DFT results

formula & space group & method & result & measured \\
\hline
Ba$_{5}$Co$_{2}$O$_{6}$I$_{2}$ & Pm, #6 & the learned potential PET-OMATPES, at its own relaxed structure and not DFT's & MLIP-relaxed volume 27.91 Å^3/atom; ML-potential energy of formation for structures optimised with the same potential -2.176 eV per atom; ΔE$_{MLIP}$ vs. competing phases (all phases MLIP-relaxed) 144 meV/atom & - \\
zinc manganese nitride (ZnMn$_{2}$N$_{2}$) & P6$_{3}$/mmc, #194 & DFT-r2SCAN & cell volume per atom 11.8 Å^3/atom & - \\
TlPb$_{2}$SbTe$_{4}$ & Cmmm, #65 & DFT-r2SCAN & mass density 7.52 g/cm³; E$_{coh}$ per atom 2.79 eV per atom & - \\
barium cadmium arsenide (BaCdAs) & C2/m, #12 & DFT-r2SCAN & mass density 6.22 g/cm³; energy relative to competing phases 40 meV/atom; E$_{coh}$ per atom 2.93 eV per atom & - \\
iron gallium sulfide (Fe$_{2}$Ga$_{2}$S$_{5}$) & P-3m1, #164 & r2SCAN+rVV10 & largest site-resolved magnetic moment 3.35 μ_B; magnetisation μ$_{0M}$ 0.00 T & - \\
neodymium beryllium silicide (NdBeSi) & P6$_{3}$/mmc, #194 & DFT-PBE & cell volume per atom 19.2 Å^3/atom & - \\
SrAlBO$_{4}$ & P2$_{1}$/c, #14 & DFT-r2SCAN & mass density 3.92 g/cm³; E$_{coh}$ per atom 6.36 eV per atom & - \\
LiBF4 & I-42m & r2SCAN0 & cell volume per atom 10.2 Å^3/atom & LiBF4 (P3121): volume = 12.67 Å³/atom (200 K, diffraction) \\
cesium thallium gallium fluoride (CsTl$_{2}$GaF$_{6}$) & F-43m, #216 & DFT-HSE06 & calculated VBM–CBM gap 5.19 eV & - \\
LiLuGa$_{4}$ intermetallic & P-6m2, #187 & DFT-r2SCAN & cell volume per atom 17.9 Å^3/atom & - \\
YAsOCl & P-3m1, #164 & r2SCAN+rVV10 & cell volume per atom 21.2 Å^3/atom & - \\
Ba2SbBr & Fm-3m & HSEsol & E$_{f}$ -1.68 eV per atom & - \\